Simulation summary

Experimentally, MgO (Fm-3m) has a bulk modulus of 164 GPa. Experimentally, MgO (NaCl type, Fm-3m) has a Young's modulus of 310 GPa (polycrystal). Experimentally, MgO (periclase, Fm-3m) has a shear modulus of 131 GPa (298 K, VRH aggregate from single-crystal moduli) and a density of 3.58 g/cm³ (298 K). Experimentally, MgO (phase not stated) has a Poisson's ratio of 0.18 (zero pressure). Within r²SCAN, MgO (space group P6$_{3}$mc, No. 186) is found to have a shear modulus of 52.2 GPa, a Young modulus of 138 GPa, a Poisson ratio (ν) of 0.32, a crystallographic density D$_{x}$ of 2.82 g cm⁻³, a modulus of hydrostatic compression of 125 GPa and a universal anisotropy index (5G_V/G$_{R}$ + K$_{V}$/K$_{R}$ − 6) of 0.09.

Ca5MnO6 (space group C2/m) was studied in r2SCAN+U, where its shear modulus equals 77.7 GPa, its Young modulus equals 192 GPa, its Poisson ratio (ν) equals 0.24, its crystallographic density D$_{x}$ equals 3.66 g cm⁻³, its modulus of hydrostatic compression equals 122 GPa and its universal anisotropy index (5G_V/G$_{R}$ + K$_{V}$/K$_{R}$ − 6) equals 0.00.

Within r²SCAN, BaCa$_{2}$Mg$_{2}$Sn$_{2}$ (space group R-3m, No. 166) is found to have a shear modulus of 24.6 GPa, a Young modulus of 59.1 GPa, a Poisson ratio (ν) of 0.20, a crystallographic density D$_{x}$ of 3.84 g cm⁻³, a modulus of hydrostatic compression of 32.8 GPa and a universal anisotropy index (5G_V/G$_{R}$ + K$_{V}$/K$_{R}$ − 6) of 0.29.

Within r2SCAN+U, MnFeNb$_{4}$O$_{12}$ (space group P2$_{1}$, No. 4) is found to have a shear modulus of 59.8 GPa, a Young modulus of 158 GPa, a Poisson ratio (ν) of 0.33, a crystallographic density D$_{x}$ of 5.32 g cm⁻³, a modulus of hydrostatic compression of 151 GPa and a universal anisotropy index (5G_V/G$_{R}$ + K$_{V}$/K$_{R}$ − 6) of 0.14.

Within r²SCAN, YNi$_{2}$Ge$_{2}$ (space group I4/mmm, No. 139) is found to have a shear modulus of 55.4 GPa, a Young modulus of 145 GPa, a Poisson ratio (ν) of 0.31, a crystallographic density D$_{x}$ of 7.34 g cm⁻³, a modulus of hydrostatic compression of 130 GPa and a universal anisotropy index (5G_V/G$_{R}$ + K$_{V}$/K$_{R}$ − 6) of 0.25.

Within r2SCAN+rVV10, TcO$_{3}$F (space group P2$_{1}$/c, No. 14) is found to have a shear modulus of 17.6 GPa, a Young modulus of 43.2 GPa, a Poisson ratio (ν) of 0.22, a crystallographic density D$_{x}$ of 4.21 g cm⁻³, a modulus of hydrostatic compression of 24.3 GPa and a universal anisotropy index (5G_V/G$_{R}$ + K$_{V}$/K$_{R}$ − 6) of 1.1.

Ti$_{4}$PdZn$_{5}$ (space group P4/mmm, No. 123) was studied in r²SCAN, where its shear modulus equals 45.6 GPa, its Young modulus equals 122 GPa, its Poisson ratio (ν) equals 0.34, its crystallographic density D$_{x}$ equals 6.88 g cm⁻³, its modulus of hydrostatic compression equals 124 GPa and its universal anisotropy index (5G_V/G$_{R}$ + K$_{V}$/K$_{R}$ − 6) equals 8.8.

Within r²SCAN, KCuPO$_{4}$ (space group Cmce, No. 64) is found to have a shear modulus of 21.5 GPa, a Young modulus of 55.8 GPa, a Poisson ratio (ν) of 0.30, a crystallographic density D$_{x}$ of 3.22 g cm⁻³, a modulus of hydrostatic compression of 41.8 GPa and a universal anisotropy index (5G_V/G$_{R}$ + K$_{V}$/K$_{R}$ − 6) of 0.94.

LaPt (space group Pnma, No. 62) was studied in r²SCAN, where its shear modulus equals 23.5 GPa, its Young modulus equals 64.8 GPa, its Poisson ratio (ν) equals 0.38, its crystallographic density D$_{x}$ equals 11 g cm⁻³, its modulus of hydrostatic compression equals 89.6 GPa and its universal anisotropy index (5G_V/G$_{R}$ + K$_{V}$/K$_{R}$ − 6) equals 0.42.

Within r²SCAN, ZrNbSnC (space group P-3m1, No. 164) is found to have a shear modulus of 85.1 GPa, a Young modulus of 214 GPa, a Poisson ratio (ν) of 0.26, a crystallographic density D$_{x}$ of 7.71 g cm⁻³, a modulus of hydrostatic compression of 144 GPa and a universal anisotropy index (5G_V/G$_{R}$ + K$_{V}$/K$_{R}$ − 6) of 0.29.

K$_{2}$Zr(NH$_{2}$)$_{6}$ (space group R-3c, No. 167) was studied in r²SCAN, where its shear modulus equals 11.1 GPa, its Young modulus equals 28.9 GPa, its Poisson ratio (ν) equals 0.30, its crystallographic density D$_{x}$ equals 2.21 g cm⁻³, its modulus of hydrostatic compression equals 24.2 GPa and its universal anisotropy index (5G_V/G$_{R}$ + K$_{V}$/K$_{R}$ − 6) equals 0.27.

InGaTe3 (space group Cc) was studied in r2SCAN+rVV10, where its shear modulus equals 15.6 GPa, its Young modulus equals 39.4 GPa, its Poisson ratio (ν) equals 0.26, its crystallographic density D$_{x}$ equals 5.62 g cm⁻³, its modulus of hydrostatic compression equals 27.6 GPa and its universal anisotropy index (5G_V/G$_{R}$ + K$_{V}$/K$_{R}$ − 6) equals 1.3.